DFT results

When Al3BNP3 in Cm (6 GPa) is calculated with MACE-MPA-0 (machine-learned potential) (remark: without LO-TO splitting), the top optical phonon is 654 cm-1.

When CaPtNiGa2 in I-4m2 is calculated with PBEsol (remark: without LO-TO splitting), the top optical phonon is 242 cm-1.

When CsKPdGe2 in P-6m2 ((10-10) biaxial strain, ε_∥ = +2%, ε_⊥ = 0) is calculated with PBEsol (remark: without LO-TO splitting), the top optical phonon is 359 cm-1.

When NiSi in Pmmn is calculated with PET-OMAD-S (machine-learned potential) (remark: without LO-TO splitting), the top optical phonon is 419 cm-1. In the lab, NiSi (Pnma) shows a highest zone-centre phonon of 398 cm⁻¹ (film, Raman scattering at room temperature).